First-principles data

| crystal | symmetry | experiment | theory | atomic volume [A^3/atom] |
|---|---|---|---|---|
| LaRe4As12 | Im-3 | - | r2SCAN | 19.4 |
| perovskite DyVO3 | - | - | r2SCAN+U | 11.2 |
| Tl8Bi2O7 | P2, monoclinic | - | r2SCAN | 23.1 |
| TiCl3 | C2/m, monoclinic | volume 23.39 Å³/atom (diffraction) | r2SCAN+rVV10 | 22.8 |
| SrAu2Si2 | I4/mmm | volume 19.36 Å³/atom (diffraction) | PBE | 20.2 |
| Rh5Sn3 | P63/mcm, hexagonal | - | PBE | 18.0 |
| SrLaNiO4 | I4mm, tetragonal | - | r2SCAN+U | 13.0 |
| Na2TiGe2O7 | P-1 | - | r2SCAN | 12.4 |
| Mg3WN4 | P2/c, monoclinic | - | r2SCAN | 10.2 |
| BiHf2TaO8 | P1, triclinic | - | r2SCAN | 11.7 |
| Sr2MnCrO6 | P4/mmm, tetragonal | - | r2SCAN+U | 11.1 |
| LaClF2 | Cmcm, orthorhombic | - | r2SCAN | 18.8 |
| LuPtSn | P-62m, hexagonal | - | r2SCAN+rVV10 | 20.5 |
| K6Te5 | P31m, trigonal | - | PBE | 46.3 |
| BiMnO3 | C2/c | - | HSE06 | 12.5 |
| Sc3SbTe3 | P21/m, monoclinic | - | r2SCAN | 29.3 |
| BaPd3Sn2 | P6mm, hexagonal | - | r2SCAN | 22.6 |
| Rb3CrS4 | Cmc21, orthorhombic | - | r2SCAN | 31.2 |
| FeIr3 | Cmmm, orthorhombic | - | r2SCAN | 13.8 |
| LaFe2Ga2 | I4/mmm, tetragonal | - | PBE | 18.2 |
| BaSn2Sb2 | R-3m | - | r2SCAN | 34.8 |
| ZnRe2O8 | P-3m1 | - | optB86b-vdW | 16.0 |
| paraelectric Sn2P2Se6 | - | volume 25.25 Å³/atom (diffraction) | HSE06+D3 | 23.9 |
| FeCr3S6 | R3, rhombohedral | - | PBEsol | 16.4 |